Simulation summary

| Compound | Symmetry | Case | observed | Functional | Remark | Computed E_g [eV] |
|---|---|---|---|---|---|---|
| Sr2Pd5AuGa2 | P4mm | - | - | PBEsol | - | 0.00 |
| Ti4C2SbP | P-6m2 | (11-20) surface, 6.3 Å film | - | PBEsol | - | 0.00 |
| PtPd2Te6 | R-3 | (10-10) surface, 8.1 Å film | - | HISS | - | 0.00 |
| MgLaPd2Ge2 (10-10) surface | P-3m1 | 7.5 Å thick | - | v2-sregTM | - | 0.00 |
| V2Al | I4/mmm | - | - | PBEsol+DMFT | - | 0.00 |
| La2YIn3Se4S2 | P-1 | - | - | vdW-DF2 | - | 1.41 |
| Zr4CSb2As | P-3m1 | - | - | HSE12s | - | 0.00 |
| Hf2Si | - | (10-10) film, about 12 Å thick, with Ti for the outermost Hf | - | HSE12s | - | 0.00 |
| Ir2Ni (010) surface | Immm | 12.9 Å thick | - | HSE06 | - | 0.00 |
| Hf2CrN3 (001) surface | I4/mmm | 19.7 Å thick | - | HSE06 | - | 0.00 |
| HgAsP | P3m1 | - | - | PBEsol | - | 0.00 |
| HfIrSn (110) surface | F-43m | 8.9 Å thick | - | HSE06 | - | 0.00 |
| MgHg3SeTe3 | Pmm2 | - | - | HSEsol | - | 0.47 |
| B2 TmAu | - | - | - | optPBE-vdW | - | 0.00 |
| CaO2 | - | slab model of the (001) surface, thickness ~14 Å, Ba replacing the outermost Ca atoms | - | HSE06 | - | 1.58 |
| Y3Sc2InN6 | Cmmm | - | - | HSEsol | - | 1.38 |
| RhPt3Pd3 (10-11) surface | R-3 | 11.4 Å thick | - | BEEF-vdW | - | 0.00 |
| Sb2SeTe2 | P21/m | - | Sb2SeTe2 (alloy, R-3m): band gap 0.24 eV (300 K, infrared transmission) | HSE06+D3 | - | 0.48 |
| Hf2SSe3 | P21/m | - | Hf2SSe3 (alloy, P-3m1): band gap 1.35 eV (300 K, optical absorption edge) | TASK | - | 1.47 |
| Si4C3Ge (110) surface | Pmc21 | 8.6 Å thick | - | HSE12 | - | 1.85 |
| CoGa3 (100) surface | P42/mnm | 15.5 Å thick | bulk CoGa3 (tetragonal, P42/mnm): band gap 0 eV (a metal, no gap) | PBEsol | - | 0.00 |
| Sr5CaSeTe5 | Cm | - | - | revPBE0 | - | 3.22 |
| Co2ZrGe2 (100) surface | I4/mmm | 3.8 Å thick | - | PBEsol | - | 0.00 |
| ZrBr2 | R-3 | - | - | PBEsol | doubtful: the cells may differ in a second way, such as a distortion that only some of them made, so their differences needn't come from the stated change | 0.00 |
| RuNi2Al3 | P4/mmm | - | - | HSE06 | - | 0.00 |
| Pt2NiSi4 (11-20) surface | R-3m | 5.7 Å thick | - | HISS | - | 0.00 |
| Sc3ZnAl3Ge2 (10-10) surface | P-62m | 11.7 Å thick | - | PBEsol | - | 0.00 |
| TaSiP | - | (100) film, about 8 Å thick (on the ordered crystal's own axes), with Nb for the outermost Ta | - | mBEEF | - | 0.00 |
| K2SBrCl5 | I4mm | - | - | HSE06 | - | 2.70 |
| Fe3Sn | - | (10-10) film, about 9 Å thick, with Ga for the outermost Sn | - | PBEsol+DMFT | - | 0.00 |
| CoPtCu | I4mm | - | - | HSE06 | - | 0.00 |
| TiSi3O8 | Immm | - | - | SCAN | - | 2.25 |